First-principles data

r2SCAN run on Be (space group P63/mmc), (0001) surface finished: E_surf = 1.80 J/m² [experimental value: Be (hcp, P63/mmc): mean surface energy 1 J/m²]
r2SCAN run on tetragonal Ag2 S4 Sn1 Zn1 (space group No. 121) finished: ionisation energy of a hydrogen-like donor = 22.5 meV, aB* of a hydrogen-like donor = 32.8 Å, static dielectric constant for point-charge screening = 9.7
r2SCAN+rVV10 run on Cr15Ta16WO88 (space group R3m) finished: volumetric mass density = 5.18 g/cm³, formation energy with respect to competing phases = 4 meV atom⁻¹, cohesive energy per atom = 6.13 eV per atom
r2SCAN run on monoclinic Ca1 Ge1 Na1 Pt2 (space group No. 9) finished: E_f = -0.80 eV per atom
r2SCAN run on TiFe2Al5 (space group I4/mmm), (114) surface finished: work function Φ = 4.50 eV
r2SCAN run on rhombohedral La4 O12 Ti3 (space group No. 148) finished: elongation of the equilibrium crystal shape = 1, flatness of the equilibrium crystal shape = 1.24, fraction of the Wulff shape covered by the predominant {hkl} family = 19 %, weighted surface energy γ̄ (Wulff shape) = 1.127 J/m², nanoparticle formation energy (size 5 nm) = -3.537 eV per atom, Wulff crystal sphericity = 0.95
r2SCAN run on tetragonal Cu4 P3 Sr1 (space group No. 123) finished: E_f = -0.46 eV per atom
r2SCAN+U run on orthorhombic Al1 Fe1 Li2 O4 (space group No. 20), (110) surface finished: E_vac − E_VBM = 5.53 eV
r2SCAN run on orthorhombic YNiO3 finished: atomic volume = 10.5 Å3/atom
r2SCAN run on orthorhombic La3 Ni3 Si7 (space group No. 38) finished: shear modulus G = 73 GPa, Young's modulus of elasticity = 180 GPa
r2SCAN run on orthorhombic Co1 Mn5 (space group No. 65) finished: volumetric mass density = 6.78 g/cm³, formation energy with respect to competing phases = 52 meV atom⁻¹, cohesive energy per atom = 3.54 eV per atom, N(EF) = 0.65 per eV per atom
r2SCAN+rVV10 run on Cu2Ga2SeS3 (space group C2), (11-1) surface finished: E_vac − E_CBM (semilocal DFT) = 4.05 eV, IE (semilocal DFT) = 5.28 eV
r2SCAN run on hcp Ho (space group No. 194) finished: volumetric mass density = 8.62 g/cm³, N(EF) = 0.86 per eV per atom [experimental value: density 8.8 g/cm³ (hcp)]
r2SCAN run on triclinic Hf3 Lu4 O12 (space group No. 2), (01-1) surface finished: E_surf = 1.16 J/m²
r2SCAN, against HSE06's band edges run on scheelite-type ScVO4, Mg_V defect finished: donor level below the CBM = 3.08 eV, acceptor transition level relative to the valence band maximum = 1.30 eV, deepest defect level measured from the nearest band edge = 1.79 eV
r2SCAN run on AlB2-type ZrB2 finished: atomic volume = 10.3 Å3/atom [experimental value: volume 10.18 Å³/atom (diffraction)]